Ag1 Au1 Ba1 Se2 [Cmme], at the lattice parameters of BaAgAuS2; DFT-HSE06; mean distance to the nearest neighbour 2.631 Å; mean distance from the Se site to its first shell of neighbours 2.409 Å
C2 S1 Ti4 Zn1 [P-6m2]; DFT-PBEsol; elastic constant C33 268.5 GPa; elastic constant C44 67.54 GPa; Poisson's ratio (Hill average) 0.246; longitudinal speed of sound in a polycrystal 7.396 km/s; transverse speed of sound in a polycrystal 4.290 km/s; elastic Debye temperature 606.2 K
SrCaPt3Zn [R3m]; DFT-HSE06 (remark: without LO-TO splitting); highest zone-center phonon 216 cm⁻¹
Ag1 Au1 Ni10 [C2/m]; DFT-HSE06 (remark: doubtful: the cell isn't fully relaxed); volume 12.5 Å³ per atom
Ga2 Se1 Si1 [I-42d], +1% (100) biaxial strain; PBEsol+D3; theoretical band gap 0.97 eV
C4 Nb1 Si2 Ta1 [P3m1]; DFT-HSE06; density of states within about 0.2 eV of the Fermi level 0.297 states/eV per atom; shear modulus (Hill average) 101.0 GPa; Young's modulus (Hill average) 261.8 GPa; elastic constant C11 406.2 GPa; elastic constant C12 121.7 GPa; elastic constant C13 111.3 GPa
S6 Sn1 Ti1 Zr1 [Cm], under biaxial strain of +1.6% in the (001) plane, other dimensions fixed; rVV10; energy relative to the unstrained cell 3.518 meV/atom; mean in-plane stress, positive in tension 1.498 GPa
Pb4 Se1 Sn2 Te5 [P3m1]; TASK; theoretical smallest direct gap 1.032 eV
Na2SrMgBi2 [P-4m2]; DFT-r2SCAN; formation energy -0.57 eV per atom
LiZnPO4 [I-4], -0.5% uniaxial strain along [100]; r2SCAN+D3(BJ)-ATM; theoretical smallest direct gap 5.831 eV
As2 La1 Zr1 [R-3m]; rMS-RPBEl; theoretical band gap 0.00 eV
Au1 Hf1 In1 [F-43m]; DFT (LDA); lowest optical phonon at the zone centre (negative if imaginary) 145.1 cm⁻¹
wurtzite BeTe [P63mc], pressurized to 4 GPa; DFT-HSE06; theoretical smallest direct gap 3.713 eV; vs experiment: BeTe (F-43m) at ambient pressure: smallest direct gap 4.1 eV (298 K)
ordered Si0.1Ge0.9 [I-4m2], uniaxial strain ε = +1.6% along [110]; DFT-PBEsol; energy relative to the unstrained cell 1.736 meV/atom; uniaxial stress, positive in tension 1.561 GPa
Cd5 S2 Se2 Te1 [I-4m2]; DFT-r2SCAN (remark: doubtful); hole mass (harmonic mean over directions) 0.297 m_e
ordered Sn0.5Ge0.5O [P4mm], under biaxial strain of -4.5% in the (001) plane, other dimensions fixed; DFT (LDA) (remark: without LO-TO splitting); highest zone-center phonon 577 cm⁻¹
Bi1 O2 P1 Pd2 Sc2 [P4mm]; DFT-PBEsol; lowest optical phonon at the zone centre (negative if imaginary) 35.88 cm⁻¹
Na2TeO4 [I4/mmm]; RS-DDH; theoretical smallest direct gap 5.148 eV
CdBe3S3Se [Pmm2]; r2SCAN+D3(BJ) (remark: without LO-TO splitting); highest zone-center phonon 623 cm⁻¹
Al1 O2 Rb1 [I-42d]; SCAN; hole mass (harmonic mean over directions) 1.839 m_e
Al1 Ga2 Hg1 Y1 [F222]; HSE12; theoretical band gap 0.00 eV
K4SSe [R-3m]; DFT-PBEsol; electron effective mass 0.33 electron masses
Ni2B [I4/mcm], +1% biaxial strain in the (001) plane; HSE03; volume 8.6 Å³ per atom; vs experiment: unstrained Ni2B (I4/mcm): volume 8.82 Å³/atom (diffraction)
C1 Lu3 [Immm]; DFT-r2SCAN; formation energy -0.32 eV per atom